Computed values

Q: What does DFT (PBEsol) give for Hf2C in R-3m?
A: The elastic tensor component C13 is 78.32 GPa, the elastic tensor component C33 is 253.5 GPa, the elastic tensor component C44 is 49.31 GPa, the isotropic Poisson ratio (VRH) is 0.279, the polycrystalline P-wave velocity is 4.412 km/s and the polycrystalline transverse sound velocity is 2.444 km/s.

Q: What does r2SCAN meta-GGA give for monoclinic Zr₂N₂O in C2/m?
A: The computed minimum direct band gap is 3.010 eV.

Task: estimate the AM05+U result for monoclinic NiCu₂SiO₄ in P2/m (+1.6% [001] uniaxial strain).
Answer: computed VBM–CBM gap 1.9 eV

Q: What does r2SCAN meta-GGA give for monoclinic Li₃PTeSe₃ in Cm ((100)-plane biaxial strain: +1.5%)?
A: The maximum distance from Te to its first-shell neighbors is 2.972 angstrom and the out-of-plane strain ε_⊥ for the (100) orientation is -0.962 %.

Q: What does DFT (PBEsol) give for monoclinic Zn₄Au₄Y₂CaSr in C2/m ((001)-plane biaxial strain: +1.2%) (remark: without LO-TO splitting)?
A: The highest phonon wavenumber at q = 0 (without LO–TO splitting) is 187 cm^-1.

Q: What does DFT (PBEsol) give for monoclinic Al₃Ti₆C₂N in Cm ((010)-plane biaxial strain: +2.4%)?
A: The atomic volume is 14 Å3/atom.

Task: estimate the MACE-MPA-0 (machine-learned potential) result for tetragonal In₃Ti in I4/mmm.
Answer: lowest zone-center optical phonon frequency (negative if imaginary) 72.45 cm^-1

Task: estimate the r2SCAN meta-GGA result for tetragonal Al₂Au₃Ta in P4/mmm.
Answer: computed VBM–CBM gap 0.0 eV

Q: What does r2SCAN meta-GGA give for monoclinic ordered Hg₀.₅Zn₀.₅Se in Cm (at 2 GPa)?
A: The a-axis lattice constant is 13.69 angstrom, the unit cell dimension b is 4.109 angstrom, the unit cell dimension c is 7.219 angstrom, the density is 7.029 g/cm³, the average nearest-neighbour interatomic distance is 2.480 angstrom and the minimum distance from Hg to its nearest neighbors is 2.632 angstrom.

Task: estimate the PET-OMAD-S (machine-learned potential) result for B1 HfC.
Answer: ΔH_f -1.0 eV atom⁻¹
Experiment gives HfC (Fm-3m) a formation enthalpy of -208 kJ/mol (NaCl-type).

Task: estimate the HSE06 hybrid DFT result for Ti2Rh4SiGe in Cmmm (+0.75% biaxial strain in the (001) plane) (remark: without LO-TO splitting).
Answer: highest phonon wavenumber at q = 0 (without LO–TO splitting) 369 cm^-1

Q: What does MACE-MPA-0 (machine-learned potential) give for tetragonal Li₃SbTe₄ in I4̄2m?
A: The ΔH_f is -0.5 eV atom⁻¹.

Task: estimate the r2SCAN meta-GGA result for hexagonal AlAg₆Cd in P6̄m2.
Answer: atomic volume 17 Å3/atom

Task: estimate the MACE-MPA-0 (machine-learned potential) result for Mg3ZnSTe3 in R3m.
Answer: bulk modulus 44 GPa

Task: estimate the rVV10 result for trigonal Ti₂S₂SeTe in P3m1.
Answer: ΔH_f -1.1 eV atom⁻¹

Task: estimate the DFT (PBEsol) result for Zn2HfO4 in C2/m.
Answer: static ε_r 16

Task: estimate the HSE06 hybrid DFT result for tetragonal PdSr₂ in I4/mmm.
Answer: atomic volume 36 Å3/atom

Q: What does DFT (PBEsol) give for W2RuAl3 in P63/mmc?
A: The room-temperature resistivity is 37 μΩ cm.

Task: estimate the DFT (PBEsol) result for orthorhombic AlInB₂N₄ in Pmm2.
Answer: hole conductivity effective mass (directional harmonic mean) 1.065 m_0, shear modulus (VRH average) 139.3 GPa, aggregate Young's modulus Y (VRH) 350.3 GPa, isotropic Poisson ratio (VRH) 0.257 and polycrystalline P-wave velocity 9.153 km/s

Task: estimate the DFT (PBEsol) result for orthorhombic LiIO₃ in Pmn2₁.
Answer: atomic volume 15 Å3/atom
Experiment gives LiIO3 (P42/n) a volume of 14.76 Å³/atom (diffraction).

Q: What does HSE06 hybrid DFT give for hP12-WB₂ in P6₃/mmc?
A: The lowest zone-center optical phonon frequency (negative if imaginary) is 94.91 cm^-1.

Q: What does r2SCAN meta-GGA give for monoclinic NiV₅ in P2/m?
A: The atomic volume is 13 Å3/atom.

Q: What does r2SCAN meta-GGA give for CaYNO in P4/mmm?
A: The atomic volume is 14 Å3/atom.

Task: estimate the DFT (PBEsol) result for tetragonal AgPdSc in I4mm (lattice parameters set to ScAuAg values).
Answer: room-temperature resistivity 17 μΩ cm

Task: estimate the MACE-MPA-0 (machine-learned potential) result for ScZnAlO4 in R3m.
Answer: ΔH_f -2.9 eV atom⁻¹

Q: What does PET-OMAD-S (machine-learned potential) give for trigonal Al₃RhTi₂ in P3m1?
A: The ΔH_f is -0.3 eV atom⁻¹.

Task: estimate the DFT-LDA result for CuInSn in R-3m (remark: doubtful: it includes the strain energy of another functional's geometry).
Answer: relative total energy (F4̄3m phase taken as zero) 0.76 meV atom⁻¹

Q: What does PET-OMat-S (machine-learned potential) give for Hg4SSe2Te in P-4m2?
A: The atomic volume is 31 Å3/atom.

Q: What does HSE06 hybrid DFT give for Sc2TiN3 in I4/mmm?
A: The computed VBM–CBM gap is 0.0 eV.

Task: estimate the MS0 result for rhombohedral ordered Ga₀.₅Al₀.₅Sb in R3m ((0001)-plane biaxial strain: +1.2%).
Answer: strain energy per atom 3.304 meV atom⁻¹ and mean biaxial stress (tension positive) 1.411 GPa

Q: What does SevenNet-0 (machine-learned potential) give for hexagonal Al₃CoY₃Si₂ in P6̄2m?
A: The bulk modulus is 86 GPa.

Task: estimate the HISS result for orthorhombic ZnBa₂ in Amm2.
Answer: computed VBM–CBM gap 0.0 eV